First-principles data

compound	symmetry	method	remark	calculated band gap [eV]	experiment
hexagonal LiCd	P$\bar{6}$m2, no. 187	DFT (r2SCAN)	-	0.00	-
hexagonal GaAlO$_{3}$	P6$_{3}$/mmc, no. 194	hybrid DFT (HSE06)	-	5.10	GaAlO3 (alloy, R-3c): band gap 6.45 eV (film, XPS energy-loss onset)
rhombohedral YNbOTe$_{2}$	R$\bar{3}$m, no. 166	HSE06+D3	-	0.00	-
tetragonal ZnBe$_{3}$Se$_{4}$	P$\bar{4}$m2, no. 115	hybrid DFT (HSE06)	-	3.42	-
cubic Au$_{3}$NbTe$_{4}$	P$\bar{4}$3m, no. 215	r2SCAN+rVV10	-	1.18	-
monoclinic LiAsSeS	Cc, no. 9	DD-r2SCANH with spin-orbit coupling	-	1.65	-
trigonal Li$_{2}$SnS$_{2}$	P$\bar{3}$m1, no. 164	hybrid DFT (HSE06)	-	1.96	-
BiCdO2I	Pnma	HSE06+D3	-	2.89	BiCdO2I (alloy, I4/mmm): band gap 2.52 eV (nanostructure, optical absorption edge)
tetragonal SnO$_{2}$	I4/m, no. 87	r2SCAN+rVV10	-	2.66	SnO2 (P42/mnm): band gap 3.6 eV (n-type)
rhombohedral SrZnOS	R3m, no. 160	rev-vdW-DF2	-	2.31	-
Ca2TeBr2	R3m	HSE06+D3	-	2.81	-
monoclinic CuMg$_{5}$O$_{6}$	C2, no. 5	r2SCAN+U	-	1.60	-
rhombohedral CuAsS$_{2}$	R$\bar{3}$, no. 148	r2SCAN+rVV10	-	0.92	-
CdSnO3	Pnma	hybrid DFT (HSE06)	-	2.57	optical gap 3.0 eV (at an unstated temperature)
triclinic Ba$_{4}$Ca$_{2}$NdAgHf$_{8}$O$_{24}$	P1, no. 1	hybrid DFT (HSE06)	4f levels left out	5.00	-
orthorhombic PtGeS	Pca2$_{1}$, no. 29	DD-RSH-CAM with spin-orbit coupling	-	1.22	-